Simulation summary

MoZrSnSe₆ (P312) by HSE06 hybrid DFT => calculated energy band gap 0.29 eV
K₂SeCl₄I₂ (I4/mmm) by DD-RSH-CAM => calculated energy band gap 2.62 eV
ordered Ge₀.₆Sn₀.₄Se₀.₂Te₀.₈ (Imm2), (001) biaxial strain, ε_∥ = +3%, ε_⊥ = 0 by HSE06 hybrid DFT => calculated energy band gap 0.45 eV
YFeGa₅ (P4/mmm) by HSE03 => calculated energy band gap 0.00 eV
Y₃Se₂S₂ (C2/m) by DFT (PBEsol) => calculated energy band gap 0.00 eV
MnRuRhGa (R3m) by rMS-RPBEl => calculated energy band gap 0.00 eV
CuAg₂Se (C2/m) by DFT (PBEsol) => calculated energy band gap 0.00 eV
Ru₃GaGe₂ (P6/mmm), P6/mmm atomic arrangement with 30% mixed pairs by r2SCAN meta-GGA => calculated energy band gap 0.00 eV
Sr₃Zn₂Sn₂ (Immm), -1.5% equibiaxial strain in (001) by DFT (PBEsol) => calculated energy band gap 0.00 eV
BaSBr (C2/m) by DD-RSH-CAM => calculated energy band gap 3.82 eV
CsNa₂Au₃Sb₂ (R-3m) by HSE12 => calculated energy band gap 1.03 eV
K₂TlPO₄ (Imm2), -0.75% equibiaxial strain in (001) by HLE17 => calculated energy band gap 4.90 eV
HgZn₄As₃ (R-3m) by vdW-DF-C09 => calculated energy band gap 0.00 eV
MoP2 (Cmc21), -1.5% uniaxial strain along [100] by HSE06 hybrid DFT => calculated energy band gap 0.00 eV; vs experimental value: unstrained MoP2 (orthorhombic Cmc21): band gap = 0 eV (metallic, no gap)
AgCrTeF₂ (P4/mmm), magnetic ordering: 120° spiral by DFT (PBEsol) => calculated energy band gap 0.00 eV
Ti₃Sn (Pm-3m) by HISS => calculated energy band gap 0.00 eV